First-principles data

Compound & Space group & System & Theory & Average volume per atom [Å³ per atom] & observed \\
\hline
ordered RhPSe0.75S0.25 & R3, rhombohedral & - & HSE & 15.8 & - \\
Ca2BiTaO6 & Amm2, orthorhombic & - & r²SCAN & 21.2 & - \\
L10 AuCu & P4/mmm, tetragonal & +1.6% uniaxial strain along [110] & vdW-DF3-opt2 & 14.5 & unstrained AuCu (P4/mmm): volume 14.39 Å³/atom (diffraction) \\
HfWTi2Si4 & Pmm2 & at 12 GPa & vdW-DF3-opt2 & 14.5 & - \\
ordered Zn0.4Cd0.6S0.6Te0.4 & R3m, rhombohedral & - & GGA-PBEsol & 25.9 & - \\
Ti2Cr & I4/mmm, tetragonal & -1.5% biaxial strain in the (001) plane & LDA & 13.8 & - \\
Ba3As2Bi & P-62m, hexagonal & - & PET-OMat-S+D3(BJ) (machine-learned potential) & 38.7 & - \\
Mg5Sn3 & P4/mmm, tetragonal & - & r²SCAN & 23.4 & - \\
ScZr2Au3Al3 & Amm2, orthorhombic & +2% biaxial strain in the (001) plane & r²SCAN & 18.9 & - \\
Mg3TaO4 & Cmmm, orthorhombic & - & GGA-PBEsol & 9.8 & - \\
A15 Cr3Rh & - & -1% biaxial strain in the (001) plane & r2SCAN+SOC & 12.0 & - \\
NdRu2AsP & I4mm & - & PET-OMat-S (machine-learned potential) & 17.6 & - \\